DFT results

crystal, symmetry, observed, method, result
K2MgBr3F, "Immm, #71", -, r²SCAN+rVV10, effective electron mass in the b direction 0.32 mₑ; electron mass parallel to the c-axis 0.33 mₑ; a-axis electron effective mass 0.47 mₑ
MoP, "I4_1md, #109", "MoP (WC-type hexagonal, P-6m2): bulk modulus 213 GPa (powder, 300 K, high-pressure synchrotron XRD)", r2SCAN, bulk modulus K 231 GPa